DFT results

PBEsol, quasi-harmonic to first order predicts that CoO₃Pr (space group R3̄c) has an average linear thermal expansion coefficient at 300 K (PBEsol) of 10.3 10⁻⁶/K, an average linear thermal expansion coefficient from 300 to 1000 K calculated with PBEsol of 12.1 10⁻⁶/K, a Grüneisen γ (PBEsol, 300 K) of 1.97 and a (∂P/∂T)_V at 300 K from PBEsol of 6.24 MPa/K.
HSE06 gives CsHgBr3 (space group Pmm2) a calculated bandgap energy of 2.60 eV. Experiment gives CsHgBr3 (trigonal noncentrosymmetric, P32) a band gap of 3.0 eV (powder, UV-vis diffuse reflectance).
r2SCAN+rVV10 gives Ag3In3Te4I4 (space group P-4) a conduction-band effective mass of 0.19 m_0.
r2SCAN predicts that CeP2O7 (space group Pca21) has a net magnetization of 0.00 μB/atom.
r2SCAN predicts that GePb₂S₄ (space group Ibam) has a volume of 30.4 A^3/atom. Measurements on GePb2S4 (P21/c) find a volume of 25.22 Å³/atom (diffraction).
r2SCAN predicts that CuAlSi2As4 (space group Pc) has a hole effective mass in the heaviest direction of 0.84 m_0, an energy separation between the highest and second-highest valence bands at the VBM k-point of 0.30 eV, a closest approach in energy of the next band to the lowest conduction band in the vicinity of the CBM of 0.39 eV, a minimum VB1–VB2 splitting over states near the VBM of 0.22 eV and a max(⟨me*⟩, ⟨mh*⟩) of 0.32 m_0.
phonons alone in r2SCAN, at 300 K gives H₂NTi₂ (space group P3̄m1) an electron mean free path λ at 300 K (r2SCAN) of 6.7 nm.
r2SCAN predicts that C₃ThY₂ (space group P3̄m1) has a density of 7.07 g cm⁻³, a formation energy with respect to competing phases of 249 meV per atom, a cohesive energy (E_coh) of 6.37 eV atom⁻¹ and a density of states at the Fermi level of 0.81 per eV per atom.
HSE06 with spin-orbit coupling predicts that Lu2ZrO2I4 (space group P3m1) has a minimum direct gap minus fundamental gap from HSE06 with spin-orbit coupling of 0.02 eV and a decrease in the HSE06 bandgap on including SOC of 0.07 eV.
r2SCAN gives H₅Ta₄Zr (space group Cccm) an E_form of -0.26 eV atom⁻¹.
HSE06 predicts that NaAsSe2 (space group Pm) has a calculated minimum direct energy gap of 0.73 eV. Experiment gives NaAsSe2 (gamma, monoclinic Pc) a band gap of 1.87 eV (powder, 300 K, diffuse reflectance).
r2SCAN predicts that Ga₇Nb₂Ni₁₁ (space group P3̄m1) has a net magnetization of 0.00 μB/atom.
r2SCAN+D3 predicts that H₆N₃Y (space group P2₁/c) has an E_form of -0.68 eV atom⁻¹.
r2SCAN predicts that epsilon-InNi (space group P6/mmm) has a volume of 17.0 A^3/atom.
HSE06 predicts that brannerite-type MgV2O6 (space group C2/m) has a calculated bandgap energy of 4.06 eV.
r2SCAN gives AlAsSeZn (space group Pmm2) an E_form of -0.70 eV atom⁻¹.